Calculated properties

Ru$_{3}$Sr$_{2}$O$_{8}$ (space group #12)
functional: r2SCAN
remark: without LO-TO splitting
highest zone-center phonon: 620 cm⁻¹

Sb$_{2}$B$_{3}$N$_{3}$ (space group #150)
functional: r2SCAN+rVV10
density: 3.72 g/cm³
energy above competing phases: 56 meV/atom
cohesive energy: 5.86 eV/atom

NiFe$_{2}$H (space group #107)
functional: phonons alone in PBEsol, with the spins held in order, at 300 K
phonon-limited resistivity at 300 K: 5.94 μΩ cm
phonon-limited mean free path of electrons at 300 K: 30.4 nm

Mo$_{19}$S$_{32}$ (space group #160)
functional: HSE06
calculated least direct gap: 0.14 eV

BiRbO$_{3}$ (space group #221)
functional: r2SCAN+rVV10
volume: 15.1 Å³ per atom

Ba2Zr7O16 (space group R-3)
functional: r2SCAN, of the electrons alone, at long wavelengths
birefringence: 0.060
refractive index: 2.144

Bi$_{3}$Ca$_{2}$Ba (space group #189)
functional: isotropic Eliashberg theory in r2SCAN
superconducting temperature by isotropic Eliashberg theory in r2SCAN: 0.0 K

Mg$_{3}$B$_{6}$C (space group #175)
functional: r2SCAN
volume: 9.5 Å³ per atom

Li$_{2}$K$_{4}$RbTe$_{2}$ (space group #62), compare: mixture
functional: PBEsol
volume in PBEsol: 43.04 Å³ per atom
formation energy in PBEsol: -0.686 eV per atom

Al$_{5}$Ag$_{3}$Se$_{9}$ (space group #33)
functional: r2SCAN+rVV10
formation energy: -0.78 eV per atom

Th$_{4}$CN$_{3}$ (space group #221)
functional: r2SCAN
formation energy: -1.41 eV per atom

SnAs2 (space group Pnnm), (010) surface
functional: r2SCAN
work function: 4.66 eV

TiZrN (space group #59)
functional: r2SCAN
shear modulus: 93 GPa
Young's modulus: 235 GPa

Ta$_{3}$YS$_{6}$ (space group #182), temperature: 900, bands: hse06, carriers: holes, doping: 19
functional: r2SCAN's bands fitted to HSE06's (with spin-orbit coupling)
band gap of the bands used, in HSE06 with spin-orbit coupling: 0.88 eV

GaScO$_{3}$ (space group #119)
functional: DD-RSH-CAM with spin-orbit coupling
calculated band gap: 5.40 eV

InHgAgSe$_{3}$ (space group #20), temperature: 600, bands: hse06, carriers: electrons, doping: 19
functional: AMSET without the carriers' screening of phonons (r2SCAN's bands fitted to HSE06's, with spin-orbit coupling)
Seebeck coefficient with 10¹⁹ electrons per cm³ at 600 K by AMSET: -165 μV/K
peak power factor with electrons at 600 K by AMSET: 3.8 μW/(cm K²)
peak power factor with electrons at 600 K by AMSET along the best axis: 4.2 μW/(cm K²)
ratio of the best axis's peak power factor with electrons at 600 K by AMSET to the worst axis's at that doping: 1.3
peak figure of merit with electrons at 600 K for an assumed lattice: 0.19

Tc$_{4}$VTi (space group #123), (111) facet
functional: PBEsol
work function: 4.27 eV

In$_{2}$Se$_{3}$ (space group #4)
functional: r2SCAN+rVV10
volume: 26.1 Å³ per atom
lab value: In2Se3 (R-3m): volume 27.85 Å³/atom (diffraction)

V$_{3}$Mg$_{2}$Pb$_{2}$AgO$_{12}$ (space group #142)
functional: r2SCAN+U
bulk modulus: 103 GPa

KCuThS3 (space group Cmcm)
functional: DD-r2SCANH with spin-orbit coupling
excess of the least direct gap over the band gap by DD-r2SCANH: 0.04 eV

CaCo2O4 (space group Pmmn)
functional: r2SCAN+U
volume: 10.7 Å³ per atom

ferroelectric LiNbO3 (space group R3c), (02-21) surface
functional: r2SCAN
surface energy: 1.17 J/m²

double perovskite MnCoLu$_{2}$O$_{6}$
functional: r2SCAN+U
density-of-states mass of the electrons: 3.41 mₑ
density-of-states mass of the holes: 8.11 mₑ
electrons' least distance to the next band, among the states near their edge: 0.00 eV
electron mass in the lightest direction: 1.83 mₑ
electron mass in the heaviest direction: 5.53 mₑ
distance from the electrons' edge to the other spin's: 0.85 eV

SnBeSb$_{2}$ (space group #122)
functional: strained cells' stresses (r2SCAN+rVV10)
longitudinal modulus, as AMSET was given it: 100 GPa

Cu$_{2}$S (space group #194)
functional: HSE06+D3
magnetic moment: 0.00 μB per atom

TiGaHgLaO$_{6}$ (space group #7)
functional: r2SCANh
calculated band gap: 2.93 eV

Ni$_{2}$WC$_{8}$N$_{8}$ (space group #140)
functional: r2SCAN
shear modulus: 18 GPa
Young's modulus: 47 GPa

Ti$_{2}$O$_{3}$F$_{2}$ (space group #15)
functional: HSE06
calculated band gap: 4.21 eV

PbPdTi (space group #42), temperature: 300
functional: Boltzmann equation in r2SCAN
mean lattice thermal conductivity in r2SCAN at 300 K: 1.65 W/(m K)
lattice thermal conductivity in its worst direction at 300 K by the Boltzmann equation in r2SCAN: 1.56 W/(m K)
ratio of the best direction's lattice thermal conductivity to the worst's at 300 K by the Boltzmann equation in r2SCAN: 1.13
mean width of the phonons, as a share of their frequency, at 300 K by the Boltzmann equation in r2SCAN: 1.60 %

Nd$_{2}$SbO (space group #129), (001) facet
functional: r2SCAN
work function: 2.16 eV

Ag2MgSiTe4 (space group Pnma)
functional: r2SCAN
density: 4.98 g/cm³
energy above competing phases: 50 meV/atom
cohesive energy: 2.95 eV/atom

Ni$_{3}$Zn$_{2}$O$_{8}$ (space group #12)
functional: r2SCAN+U
volume: 9.7 Å³ per atom